First-principles data

[GGA-PBE] MgCu2Se2 in P-4m2, no. 115, uniaxially strained by +0.5% along [100]: average volume per atom = 20.3 A^3/atom
[GGA-PBE] NaCrO2 in C2/m, no. 12, uniaxially strained by -1.5% along [001]: net magnetization = 0.00 μB/atom
[GGA-PBE] hollandite KIr4O8 in I4/m, no. 87, +2% strain along the [001] axis, no transverse cell relaxation: average nearest-neighbor distance = 2.084 Å, shortest bond length from Ir to its first coordination sphere = 1.977 Å, distance from Ir to its farthest first-shell neighbor = 2.095 Å
[Stillinger-Weber (force field)] hexagonal GaN, uniaxially strained by -1.2% along [1-100]: lowest ω_opt(Γ) (< 0 if imaginary) = 171.3 cm^-1
[GGA-PBEsol] 6H-Ba4Ta2O9 in P6_3/m, no. 176, (0001) plane strained biaxially by +2.4%, remaining dimensions unchanged: strain energy = 12.69 meV per atom, average in-plane normal stress (+ tensile, − compressive) = 4.671 GPa
[rev-vdW-DF2] Pb3SnO4 in Imma, no. 74: average volume per atom = 19.9 A^3/atom
[PET-OMat-S (machine-learned potential)] Ge2V2Te5 in P3m1, no. 156 (remark: doubtful: it includes the strain energy of another functional's geometry): ΔEf = -0.13 eV atom⁻¹
[PBE0@PBE] ordered ZnSn0.5Si0.25Ge0.25N2 in P1, no. 1, (001) biaxial strain, ε = -3%: calculated smallest direct gap = 3.250 eV
[PET-OMat-S (machine-learned potential)] Mg2Cu in Fddd, no. 70, uniaxially strained by +1% along [010]: average volume per atom = 18.1 A^3/atom; vs observed: unstrained Mg2Cu (Fddd): volume = 18.22 Å³/atom (diffraction)
[PBE+D3] MgO in Fm-3m, no. 225, external pressure of 4.5 GPa: direction-averaged hole mass mh (harmonic mean) = 0.889 mₑ
[GGA-PBEsol] cubic ReO3, external pressure of 10 GPa: average volume per atom = 12.9 A^3/atom; vs observed: ReO3 (Pm-3m) at ambient pressure: volume = 13.02 Å³/atom (diffraction)
[HSE] ordered ScIn0.5Ga0.5O3 in P-3m1, no. 164, uniaxially strained by +3% along [11-20]: calculated smallest direct gap = 3.507 eV
[HSE06@PBE] InSe in R3m: calculated E_gap = 0.89 eV; vs observed: band gap = 1.26 eV (γ, single crystal, 300 K, direct)
[PBE+U] Mg2CoAlO5 in Ima2, no. 46: net magnetization = 0.00 μB/atom
[Stillinger-Weber (force field)] ordered Cd0.5Zn0.5S0.5Se0.5 in P3m1, no. 156, uniaxially strained by +1.2% along [0001]: strain energy = 1.095 meV per atom, uniaxial stress (+ tensile, − compressive) = 1.257 GPa
[GGA-PBE] CdAgPO4 in Cmcm, -1.5% biaxial strain in the (001) plane (remark: doubtful): direction-averaged hole mass mh (harmonic mean) = 1.619 mₑ
[DFT-LDA] CoNiSi4 in P4/mmm, no. 123: lowest ω_opt(Γ) (< 0 if imaginary) = 187.1 cm^-1
[rVV10] SnGeBi4Se8, sheet (remark: doubtful: the k-mesh, or the interpolation on it, may be too coarse): vacuum work function = 5.64 eV
[GGA-PBEsol] ordered Cd0.5Hg0.5ZrS3 in R32, no. 155, (0001) biaxial strain, ε = +0.8%: conduction-band effective mass = 0.39 mₑ
[GGA-PBE] In4N3F3 in C2, no. 5 (remark: doubtful): N(E) within ~0.2 eV of EF = 0.011 states/eV per atom
[r²SCAN] KLaSiS4 in P2_1/m, no. 11, uniaxially strained by -1% along [100]: strain energy = 0.385 meV per atom, uniaxial stress (+ tensile, − compressive) = -0.433 GPa
[r²SCAN] Ni2VSb in Fm-3m, no. 225, using the Ni2MnSb cell parameters: N(E) within ~0.2 eV of EF = 0.848 states/eV per atom, average Fermi velocity = 2.454 10⁵ m/s, spin polarization near EF = 44.30 %, largest local magnetic moment (spin contribution) = 2.015 Bohr magnetons
[HSE] alpha-PbO in P4/nmm: calculated E_gap = 1.99 eV; vs observed: band gap = 1.9 eV (tetragonal alpha-PbO, optical measurement)
[MACE-MPA-0 (machine-learned potential)] ordered In0.5Ga0.5N in P3m1, no. 156: ΔEf = -0.18 eV atom⁻¹